Calculated properties

Crystal	Symmetry	experiment	Theory	Bulk modulus K [GPa]
rhombohedral Al3AuHf2	R-3m, no. 166	-	DFT (r2SCAN)	142
CaFeSi2O6	C2/c	bulk modulus 118 GPa (single crystal, single-crystal X-ray P-V data to 9.97 GPa)	r²SCAN+U	117
CrVO4-type TiPO4	-	bulk modulus 72 GPa (single crystal, room-temperature X-ray diffraction under pressure)	r²SCAN+U	106
tetragonal Nb2Ti2BaO6	I4/mmm, no. 139	-	DFT (r2SCAN)	183
rhombohedral AlNi4Si3	R3, no. 146	-	DFT (r2SCAN)	199
tetragonal ordered ZnSe0.5S0.5	P-4m2, no. 115	-	DFT (r2SCAN)	71
hexagonal Ga2Yb	P63/mmc, no. 194	-	DFT (r2SCAN)	65
tetragonal Ga3Fe2Mn4	I4/mmm, no. 139	-	DFT (r2SCAN)	103
cubic AlIrLa4	F-43m, no. 216	-	DFT (r2SCAN)	52
triclinic AgCu2O10S2	P-1, no. 2	-	r²SCAN+U	35
rhombohedral Zr4MgN5	R-3m, no. 166	-	DFT (r2SCAN)	229
hexagonal V2NbB6	P6/mmm, no. 191	-	DFT (r2SCAN)	295
orthorhombic LaGeH	Pnma, no. 62	-	DFT (r2SCAN)	72
cubic ReSi	P213, no. 198	-	DFT (r2SCAN)	266
orthorhombic TlNa3O2	Pnma, no. 62	-	DFT (r2SCAN)	42
orthorhombic Ni7Sr3N4	Immm, no. 71	-	DFT-PBEsol	115